{"compound": "rhombohedral BiSbTeSe₂", "space_group": "R3m, no. 160", "method": "r2SCAN+rVV10", "average volume per atom [Å³/atom]": 30.1}
{"compound": "Mg2ZrCu", "space_group": "P4/nmm", "method": "r2SCAN", "average volume per atom [Å³/atom]": 19.6}
{"compound": "tetragonal La₄ZrN₅", "space_group": "I4, no. 79", "method": "r2SCAN", "average volume per atom [Å³/atom]": 17.2}
{"compound": "LiZnSb", "space_group": "P63mc", "method": "HSE06+D3", "average volume per atom [Å³/atom]": 19.0}
{"compound": "tetragonal Ta₆MoFe", "space_group": "I4/mmm, no. 139", "method": "revTPSS", "average volume per atom [Å³/atom]": 16.4}
{"compound": "hexagonal BaZnSiO₄ (barium zinc orthosilicate)", "space_group": "P6₃, no. 173", "method": "r2SCAN+rVV10", "average volume per atom [Å³/atom]": 14.7}
{"compound": "hexagonal K₃LaTe₂O₉", "space_group": "P6₃/mmc, no. 194", "observed": "volume = 15.92 Å³/atom (153 K, diffraction)", "method": "r2SCAN", "average volume per atom [Å³/atom]": 16.1}
{"compound": "cubic Zr₄Rh₇Si₆", "space_group": "Im-3m, no. 229", "method": "r2SCAN", "average volume per atom [Å³/atom]": 15.3}
{"compound": "tetragonal ScIn", "space_group": "P4/mmm, no. 123", "method": "r2SCAN", "average volume per atom [Å³/atom]": 22.3}
{"compound": "monoclinic Ba₃LaO₄", "space_group": "C2/m, no. 12", "method": "r2SCAN", "average volume per atom [Å³/atom]": 19.9}
{"compound": "rhombohedral Fe₄GeAs₃", "space_group": "R3, no. 146", "system": "spin-paired calculation", "method": "r2SCAN", "average volume per atom [Å³/atom]": 12.8}
{"compound": "cubic trivanadium silicide", "observed": "volume = 13.30 Å³/atom (diffraction)", "method": "PBEsol", "average volume per atom [Å³/atom]": 12.6}
{"compound": "tetragonal Fe₄CoAl₅", "space_group": "P4/mmm, no. 123", "method": "r2SCAN", "average volume per atom [Å³/atom]": 12.3}
{"compound": "hexagonal GdCdGa", "space_group": "P-62m, no. 189", "method": "r2SCAN", "average volume per atom [Å³/atom]": 22.5}
{"compound": "orthorhombic perovskite scandium chromite", "method": "r2SCAN+U", "average volume per atom [Å³/atom]": 10.0}
{"compound": "tetragonal ZnIn₂O₄ (zinc indate)", "space_group": "P4₁22, no. 91", "method": "r2SCAN", "average volume per atom [Å³/atom]": 12.6}